DFT results

Q: What does PBE give for Pb_{Al} in beta-NiAl (1 in 16)?
A: The density of states within about 0.4 eV of the Fermi level is 0.426 states/eV per atom.

Q: What does PBEsol give for cubic GeTe [Fm-3m]?
A: The volume is 25.7 Å³/atom.
Experiment gives it a volume of 27.16 Å³/atom (diffraction).

Q: What does LDA give for a sheet of ZrSnSe4 [C2/m] (2 layers)?
A: The density of states within about 0.2 eV of the Fermi level is 0.253 states/eV per atom.

Task: estimate the PBEsol result for Zn_{Al} in V3Al [Pm-3n] (1 in 8).
Answer: lattice constant a 4.747 Å, mean distance from the doped site to its 12 nearest neighbours 2.659 Å and change in volume per atom -0.409 %

Q: What does PBEsol give for a KAlMo2O8(10-10) slab [P-3m1] (4.9 Å film)?
A: The ionization energy is 6.27 eV.

Task: estimate the MACE-MPA-0 (machine-learned potential) result for a CaCoNiAs2(100) slab [I-4m2] (4.0 Å film).
Answer: surface energy 0.82 J/m2

Task: estimate the HSE06@PBE result for a free-standing 2D crystal of ordered In0.5Ga0.5Se [P6_3mc] (3 layers) (remark: doubtful).
Answer: ionization energy 5.53 eV

Task: estimate the PBEsol result for a SrCuMnAs2(100) slab [I-4m2] (4.0 Å film).
Answer: density of states within about 0.2 eV of the Fermi level 0.269 states/eV per atom, spin polarisation near the Fermi level 93.50 % and largest spin moment on one atom 3.636 μB